Simulation summary

compound; symmetry; case; theory; remark; result; experimental value
ilmenite FeTiO3; R-3, no. 148; +2% [0001] uniaxial strain, lateral dimensions fixed; PBE+U; -; net magnetic moment μ 0.80 μB/atom; -
Al2In4N4AsP; Cm, no. 8; +3% [010] uniaxial strain, lateral dimensions fixed; DFT-PBEsol; -; "energy difference ΔE with respect to the unstrained lattice 7.816 meV atom⁻¹; longitudinal stress in uniaxial tension (+) or compression (−) 4.886 GPa"; -
Mn2ZnS4; Fd-3m, no. 227; -; DFT-PBE; -; net magnetic moment μ 0.57 μB/atom; -
Cu4LiPSb2; P4/mmm, no. 123; -; PET-MAD-S 1.6 (machine-learned potential); -; "second-order elastic constant C11 44.05 GPa; second-order elastic constant C12 31.08 GPa; second-order elastic constant C13 43.80 GPa; second-order elastic constant C33 122.9 GPa; second-order elastic constant C44 -14.45 GPa"; -
NiCo4Fe5; P4/mmm, no. 123; -; DFT-PBEsol; -; "density of electronic states g(E) within roughly 0.2 eV on either side of the Fermi level 0.948 states/eV per atom; spin polarisation near the Fermi level -69.83 %; largest on-site spin moment 2.713 Bohr magnetons"; -
CdI2-type magnesium bromide; -; -; PBE+D3(BJ); -; static k value 6.2; -
MnGeS2; C2/m, no. 12; in the unit cell of MnSnS2; DFT-PBE; -; "average nearest-neighbor distance 2.715 Å; mean bond length between the Ge site and its 6 nearest neighbours 2.825 Å"; -
AlGa3PAs3; Cm, no. 8; -; DFT-PBE; -; average volume per atom 22.9 Å³ per atom; -
CuAu-ordered Ga2AsSb; P-4m2; -; DFT-PBE; -; enthalpy of formation -0.22 eV per atom; -
Ru3SrBa2O9; P4/mmm, no. 123; -; MACE-MPA-0 (machine-learned potential); -; minimum optical phonon frequency ω_min at the Γ point (imaginary modes negative) 67.73 1/cm; -
PtHfSe4; P21/m, no. 11; -; DFT (LDA); -; average volume per atom 22.3 Å³ per atom; -
HfTiCN; P4/mmm, no. 123; -1.6% axial strain in the [001] direction; DFT (r2SCAN); -; minimum optical phonon frequency ω_min at the Γ point (imaginary modes negative) 221.6 1/cm; -
Hf2ScKO6; Pmm2, no. 25; -; DFT-PBE; -; computed bandgap energy 3.63 eV; -
GaN5O14; I-4, no. 82; +4.5% (001) biaxial strain; r²SCAN+D3(BJ); -; average volume per atom 12.8 Å³ per atom; unstrained GaN5O14 (C2): volume = 12.78 Å³/atom (173 K, diffraction)
WGe2SiO8; C2, no. 5; -; PET-OMat-S (machine-learned potential); -; B0 10 GPa; -
GaTe; -; sheet; DFT (r2SCAN); -; orientationally averaged effective hole mass (harmonic average) 0.338 m_e; -
ZrSc2As2S2; Pmmm, no. 47; -1.5% (010) biaxial strain; SevenNet-l3i5 (machine-learned potential); -; "energy difference ΔE with respect to the unstrained lattice 5.995 meV atom⁻¹; average in-plane stress (tensile positive) -3.062 GPa"; -
Cd2Pb3Se5; C2/m, no. 12; ε_biax = +2% in the (001) plane, all other strains zero; HSE06@PBE; -; computed lowest direct band-gap energy E_dir 1.710 eV; -
GeSiCSn; R3m, no. 160; -; DFT-PBEsol; -; average volume per atom 18.4 Å³ per atom; -
Pb2Sr2O3S; Fmm2, no. 42; -; rev-vdW-DF2; -; "unit cell dimension a 7.689 Å; cell length b 10.51 Å; lattice parameter c 8.387 Å; volumetric mass density 6.566 g/cc; average nearest-neighbor distance 2.462 Å; minimum first-shell distance around S 2.829 Å"; -
beta-silicon nitride; P63/m, no. 176; -; DFT-PBE; -; "unit cell dimension a 7.661 Å; lattice parameter c 2.925 Å; volumetric mass density 3.134 g/cc; average nearest-neighbor distance 1.744 Å"; a = 7.607, c = 2.91 Å (β, ceramic, sintered with BeO addition, X-ray diffraction), density = 3.2 g/cm³ (ceramic, hot-pressed, >95% Si3N4)
Tl3SbTe3; R3m, no. 160; -; PET-MAD-S 1.6 (machine-learned potential); -; "second-order elastic constant C44 5.54 GPa; Poisson's ratio from the Hill-averaged bulk and shear moduli 0.353; longitudinal wave velocity of the polycrystalline aggregate 1.774 km s⁻¹; polycrystalline transverse sound velocity 0.846 km s⁻¹; Debye temperature derived from elastic moduli 84.87 K"; -
Al4Ni3Ag3La2; Amm2, no. 38; -; MACE-MPA-0 (machine-learned potential); -; average volume per atom 18.3 Å³ per atom; -
rock-salt silicon carbide; Fm-3m, no. 225; -; SevenNet-l3i5 (machine-learned potential); -; B0 304 GPa; SiC (β (cubic), F-43m): bulk modulus = 224 GPa
Co3Ni2Si10; C2/m; -2% uniaxial strain along [001]; GFN1-xTB (tight binding); -; average volume per atom 14.0 Å³ per atom; -
TiSiO4 (titanium orthosilicate); P-3m1, no. 164; pressurized to 6 GPa; DFT-PBE; -; orientationally averaged effective hole mass (harmonic average) 1.122 m_e; -
Co4NbTa; F-43m, no. 216; -2.4% axial strain in the [001] direction; DFT-PBE; -; average volume per atom 12.5 Å³ per atom; -
4H-zinc sulfide; P63mc, no. 186; +3.6% (0001) biaxial strain; DFT-PBE; -; "unit cell dimension a 3.987 Å; lattice parameter c 12.34 Å; volumetric mass density 3.809 g/cc; average nearest-neighbor distance 2.366 Å; minimum first-shell distance around Zn 2.364 Å; longest Zn–neighbour distance in the first coordination sphere 2.413 Å"; "unstrained ZnS (4H, P63mc): a = 3.82, c = 12.48 Å; unstrained ZnS (wurtzite 2H, P63mc): density = 4.089 g/cm³ (X-ray density)"
Au7Cu; C2/m; -; MACE-MPA-0 (machine-learned potential); -; minimum optical phonon frequency ω_min at the Γ point (imaginary modes negative) 42.55 1/cm; -
ScBN2; Pmmn, no. 59; -; DFT (LDA); doubtful: it includes the strain energy of another functional's geometry; enthalpy of formation -1.23 eV per atom; -
Al5P4As; Imm2; -; GFN1-xTB (tight binding); -; B0 69 GPa; -
GaInN2; P3m1, no. 156; -; DFT-PBE; -; "unit cell dimension a 3.398 Å; lattice parameter c 5.562 Å; volumetric mass density 6.346 g/cc; average nearest-neighbor distance 2.017 Å"; -